{"formula": "SnCo₂Rh", "sg": "P4/mmm", "xc": "r²SCAN+rVV10", "volume [Å³/atom]": 14.0}
{"formula": "NiCuO₂", "sg": "C2/m", "case": "+0.5% isotropic strain within the (001) plane", "xc": "PET-OMat-S (machine-learned potential)", "energy relative to the unstrained cell [meV/atom]": 0.391, "mean in-plane stress, positive in tension [GPa]": 1.274}
{"formula": "ZnMg₃Se₃Te", "sg": "Pm", "case": "fixed Cd₃ZnSe₃Te cell", "xc": "PBEsol", "lowest optical phonon at the zone centre (negative if imaginary) [cm⁻¹]": 48.88}
{"formula": "ZrPt₂S₄Te₂", "sg": "P3m1", "xc": "HSE06", "calculated band gap [eV]": 0.00}
{"formula": "Hf₃Si₂", "sg": "P4/mbm", "case": "+0.5% isotropic strain within the (001) plane", "xc": "r²SCAN", "lattice constant a [Å]": 7.034, "lattice constant c [Å]": 3.643, "density [g/cm³]": 10.90, "mean distance to the nearest neighbour [Å]": 2.629, "shortest distance from Si to its first shell of neighbours [Å]": 2.461, "longest distance from Si to its first shell of neighbours [Å]": 2.793, "experiment": "unstrained Hf3Si2 (P4/mbm): a = 6.988, c = 3.675 Å (X-ray diffraction); unstrained Hf3Si2 (U3Si2 type, P4/mbm): density 10.92 g/cm³"}
{"formula": "V₃WC₄", "sg": "P-6m2", "case": "fixed WMo₃C₄ cell", "xc": "PBEsol", "remark": "doubtful", "resistivity from phonons at 300 K (in the basal plane) [μΩ cm]": 78.31, "resistivity from phonons at 300 K (along c) [μΩ cm]": 97.47, "electron-phonon coupling constant λ": 1.411, "electrons' mean free path at 300 K [nm]": 1.003}
{"formula": "PbHf₄SiAs₆", "sg": "I-42m", "xc": "PET-OMat-S (machine-learned potential)", "bulk modulus [GPa]": 106}
{"formula": "Ru₂Ti", "sg": "Cmmm", "xc": "PBEsol", "density of states within about 0.2 eV of the Fermi level [states/eV per atom]": 1.163, "shear modulus (Hill average) [GPa]": 74.28, "Young's modulus (Hill average) [GPa]": 202.4, "Drude plasma energy (mean over directions) [eV]": 5.805, "resistivity times mean free path, ρλ (mean over directions) [10⁻¹⁶ Ω m²]": 6.210, "Poisson's ratio (Hill average)": 0.362}
{"formula": "Na2Pd3O4", "sg": "Immm", "case": "-1% uniaxial strain along [001]", "xc": "HSE06", "longest distance from Na to its first shell of neighbours [Å]": 2.350, "mean transverse strain [%]": 0.111}
{"formula": "In₂Ru₂LaB", "sg": "P4/mmm", "xc": "PBEsol", "volume [Å³/atom]": 18.3}
{"formula": "CdHfSc₄", "sg": "P4/mmm", "xc": "PET-OMat-S (machine-learned potential)", "elastic constant C44 [GPa]": 45.13, "Poisson's ratio (Hill average)": 0.336, "longitudinal speed of sound in a polycrystal [km/s]": 4.086, "transverse speed of sound in a polycrystal [km/s]": 2.032, "elastic Debye temperature [K]": 237.5}
{"formula": "BeZn3Se4", "sg": "R3m", "xc": "HISS+SOC", "calculated smallest direct gap [eV]": 3.160}
{"formula": "Ca5B3O9F", "sg": "Cm", "case": "at 2 GPa", "xc": "PBEsol", "lowest optical phonon at the zone centre (negative if imaginary) [cm⁻¹]": 27.34, "mean electronic relative permittivity": 3.007, "long-wavelength refractive index (mean over directions)": 1.734}
{"formula": "NbCd3", "sg": "Pm-3m", "xc": "SCAN", "remark": "doubtful: it includes the strain energy of another functional's geometry", "energy of formation [eV/atom]": 0.10}
{"formula": "AuTi₃N", "sg": "Pm-3m", "xc": "r²SCAN", "lattice constant a [Å]": 4.116, "density [g/cm³]": 8.441, "mean distance to the nearest neighbour [Å]": 2.229, "shortest distance from N to its first shell of neighbours [Å]": 2.058, "longest distance from N to its first shell of neighbours [Å]": 2.058}
{"formula": "AuLaNaSb", "sg": "F-43m", "xc": "MGGAC", "hole mass (harmonic mean over directions) [m_e]": 0.376}